Crystal, Space group, Theory, Average volume per atom [A^3/atom], experimental value
IrO8Ru3, "P2/m, no. 10", LDA, 10.1, -
BrCl5K6, "P2/m, no. 10", PBE, 32.9, -
gamma-GaSe, -, PET-OMAD-S+D3(BJ) (machine-learned potential), 22.9, GaSe (P63/mmc): volume 24.13 Å³/atom (diffraction)
B2 RuTi, "Pm-3m, no. 221", r2SCAN, 14.5, volume 14.47 Å³/atom (diffraction)
Br4Cd3F2, "I4/mmm, no. 139", PBEsol+D3(BJ), 28.8, -
rock salt SeSn, -, PET-OMat-S (machine-learned potential), 27.8, volume 27.27 Å³/atom (diffraction)
Cs2IBr, P4/mmm, PBEsol+D3, 41.9, -
AgInLi2, "F-43m, no. 216", PBEsol, 17.0, volume 17.74 Å³/atom (diffraction)
AlIn3P4, "P3m1, no. 156", PBEsol, 24.1, -
Ge2SnTe3, "Cm, no. 8", PBEsol, 27.7, -
zinc blende CSn, -, MACE-MPA-0 (machine-learned potential), 16.1, -
BFeNi, "Ima2, no. 46", PBEsol, 8.6, -
GeO8Si3, "C2, no. 5", PBE, 15.4, -
WO3, P21/c, PBE+rVV10L+U, 13.6, WO3 (P4/nmm): volume 13.83 Å³/atom (diffraction)
K2PdCl6, Fm-3m, PBE, 27.1, volume 24.86 Å³/atom (diffraction)
Li2ZnSi2O6, P2, PBE, 12.9, -